Task: estimate the r2SCAN+D3(BJ) result for a two-dimensional structure of Bi4Sb2Te9 (space group C2/m) (2 layers).
Answer: average nearest-neighbor distance 3.052 angstrom, vertical distance between the top and bottom atoms 18.00 angstrom and average spacing between neighboring layers 10.46 angstrom

Task: estimate the PBE result for a (1 1 0)-oriented surface of zinc-blende gallium nitride (11.3 Å film).
Answer: E_vac − E_VBM 5.79 eV
In the lab, GaN (P63mc) shows an ionisation energy of 7.5 eV (p-type; sum of electron affinity and band gap).

Q: What does PBE+D3(BJ) give for v_S^{0} (next to 3 Nb) in WNbS2Se2 (space group P3m1) (24-atom cell)?
A: The average outward relaxation of the first-neighbor shell around the defect is 0.139 angstrom and the maximum atomic displacement in the host lattice is 0.210 angstrom.

Task: estimate the PBE result for Cd_Al in Ba2AlTaO6 (barium aluminum tantalate) (space group P4/mmm) (1 in 4).
Answer: lattice parameter a 4.027 angstrom, unit cell dimension c 8.708 angstrom, mean dopant-site bond length (CN = 6) 2.320 angstrom and change in average atomic volume 7.382 %

Task: estimate the EAM (force field) result for the (100) surface of η2-AlCu (space group C2/m) (10.9 Å film).
Answer: surface energy per unit area 1.61 J m⁻²

Task: estimate the LDA result for the (001) surface of galena (PbS) (space group Fm-3m) (11.8 Å film).
Answer: E_vac − E_VBM 4.67 eV
In the lab, PbS (Fm-3m) shows an ionisation energy of 5 eV (photoemission threshold).

Q: What does PBEsol give for v_Zr^{0} in C15 Mo2Zr (space group Fd-3m) (24-atom cell, Zr-rich)?
A: The E_form is 5.69 eV.

Q: What does rSCAN give for Cu_Co (site 2 of 2) in PdPtCo2Si2 (space group P-4m2) (25% Cu)?
A: The mean density of states in a window of roughly ±0.4 eV centred on E_F is 0.308 states/eV per atom.

Task: estimate the r²SCAN result for a (1 0 0)-oriented surface of Na2TeO3 (sodium tellurite) (space group Pma2) (15.9 Å film).
Answer: surface energy per unit area 0.41 J m⁻²

Q: What does PW91 give for O_N (site 3 of 4) in Mg2GeSiN4 (space group Pc) (1 in 16)?
A: The total spin magnetic moment of the cell is 1 μB and the maximum local spin moment is 0.375 μB.

Task: estimate the PBEsol result for a (11-20)-oriented surface of ordered CdS0.5Se0.5 (space group R3m) (8.4 Å film).
Answer: average nearest-neighbor distance 2.501 angstrom, z_max − z_min of the slab's atomic positions 6.955 angstrom and shortest interatomic distance d_min 2.457 angstrom

Task: estimate the LDA result for 2H-SnS2 (space group P-3m1) (remark: doubtful: it includes the strain energy of another functional's geometry).
Answer: ΔE_f -0.50 eV per atom
Experiment gives it a formation enthalpy of -154 kJ/mol, or -0.532 eV/atom (298 K).

Task: estimate the HSEsol result for a (0 0 1)-oriented surface of PbF2 (lead fluoride) (space group P2_12_12_1) (12.1 Å film).
Answer: conduction band minimum below the vacuum level 2.03 eV

Q: What does PBE give for a (11-20)-oriented surface of VTaN2 (space group P-6m2) (8.5 Å film)?
A: The WF is 4.08 eV.

Task: estimate the PBE result for wurtzite zinc telluride (space group P6_3mc) (under +1% of biaxial strain in the (0001) plane).
Answer: calculated largest E_g near the Fermi energy 1.059 eV and calculated gap between the highest occupied and lowest unoccupied levels 1.059 eV
In experiments on ZnTe (P63mc), the band gap is 2.3 eV (nanostructure, micro-photoluminescence of single nanowires at room temperature).

Q: What does PBEsol give for a (1 0 0)-oriented surface of ordered GaAs0.8Sb0.2 (space group Imm2) (6.1 Å film)?
A: The conduction band minimum below the vacuum level is 4.81 eV.

Task: estimate the mBJ result for SnHf3Si2Ge2O16 (space group Pmm2).
Answer: electron band mass 0.44 m_e

Task: estimate the r2SCAN+D4 result for the (010) surface of Be3ZnSTeSe2 (space group Cm) (11.4 Å film).
Answer: surface energy per unit area 0.84 J m⁻²

Q: What does HSE06@PBE give for the (11-20) surface of Mg2AsI (space group R3m) (8.8 Å film)?
A: The calculated band gap is 2.10 eV.

Task: estimate the MACE-MPA-0 (machine-learned potential) result for a (1 0 0)-oriented surface of tetragonal lanthanum oxychloride (8.1 Å film).
Answer: surface energy per unit area 0.66 J m⁻²

Task: estimate the PET-MAD-S 1.6 (machine-learned potential) result for Nb2BP (space group P6_3/mmc) (remark: without LO-TO splitting).
Answer: highest-frequency Γ mode without LO–TO splitting 598 cm-1

Q: What does revPBE give for GeSi3C3Sn (space group P3m1)?
A: The calculated band gap is 0.00 eV.

Q: What does PBEsol give for a (1 0 1)-oriented surface of D0c AlPt3 (6.7 Å film)?
A: The WF is 5.24 eV.

Q: What does PBEsol give for a (11-20)-oriented surface of NaSbTe2 (space group R-3m) (10.9 Å film)?
A: The E_vac − E_VBM is 4.55 eV.

Q: What does PET-OMat-S (machine-learned potential) give for TiHf2SiO8 (space group I-4m2)?
A: The HfSiO4–HfTiO4 mixing energy (I41/amd endmembers as reference) is 8.755 meV per atom.

Q: What does PBE give for Na4SiGeO6 (space group Cm)?
A: The ΔE_f is -2.05 eV per atom.

Task: estimate the r²SCAN result for a two-dimensional structure of PtSe2 (platinum diselenide).
Answer: calculated largest E_g near the Fermi energy 1.602 eV and calculated gap between the highest occupied and lowest unoccupied levels 1.602 eV

Task: estimate the GFN1-xTB (tight binding) result for B4P3N (space group P-43m) (remark: doubtful).
Answer: electron band mass 0.93 m_e

Task: estimate the MACE-MPA-0 (machine-learned potential) result for ordered Si2.5Ge1.5C (space group Cm).
Answer: volume 16.2 A^3/atom

Q: What does optB86b-vdW give for a two-dimensional structure of ordered NbS0.5Se1.5 (remark: doubtful)?
A: The mean density of states in a window of roughly ±0.4 eV centred on E_F is 0.673 states/eV per atom.

Q: What does PBEsol give for Se_As (site 3 of 3) in GaInPAs (space group Cm) (11.1% Se)?
A: The lattice parameter a is 13.53 angstrom, the unit-cell parameter b is 4.079 angstrom, the unit cell dimension c is 11.60 angstrom, the mean dopant-site bond length (CN = 4) is 2.669 angstrom and the change in average atomic volume is 0.859 %.

Q: What does r²SCAN give for Fe2YB2 (space group I4/mmm)?
A: The magnetic moment per atom is 0.42 Bohr magnetons per atom.